| formula | space group | system | measured | theory | remark | result |
|---|---|---|---|---|---|---|
| beta-Si3N4 | P63/m | -1.2% uniaxial strain along [1-100] | Si3N4 (amorphous): electron mass 0.5 m_e (film, approximate value) | GFN1-xTB (tight binding) | - | average electron effective mass 1.29 m0 |
| silica | I41/amd, No. 141 | - | - | DFT-LDA | doubtful: it includes the strain energy of another functional's geometry | total-energy difference E − E_P41212 -18.11 meV per atom |
| Li8TiO6 | R-3, No. 148 | - | - | GGA-PBEsol | - | volume 8.2 Å³ per atom |
| TiZrO4 | R-3m, No. 166 | - | TiZrO4 (alloy, Pbcn): band gap 3.65 eV (diffuse reflectance at room temperature) | GGA-PBEsol | - | calculated smallest direct gap 1.829 eV |
| CoNi3O4 | P2/m, No. 10 | -1.5% uniaxial strain along [100] | - | GGA-PBEsol | - | lattice parameter a 5.003 Å; b-axis lattice constant 2.888 Å; c-axis lattice parameter 5.137 Å; ρ 7.076 g/cc; average nearest-neighbour interatomic distance 2.060 Å; d_min(O–first shell) 2.056 Å |
| hcp Cu | P63/mmc | -2.4% biaxial strain in the (11-20) plane | unstrained Cu (Fm-3m): volume 11.81 Å³/atom (diffraction) | WC | - | volume 11.3 Å³ per atom |
| Hf2SnGeO8 | Cmmm, No. 65 | +1.5% biaxial strain in the (010) plane | - | r2SCAN meta-GGA | - | distance from Hf to its farthest first-shell neighbor 2.084 Å |
| NiCo2Sn2 | P3m1, No. 156 | - | - | GGA-PBEsol | - | D(E) averaged from about 0.2 eV below to about 0.2 eV above E_F 0.934 states/eV per atom |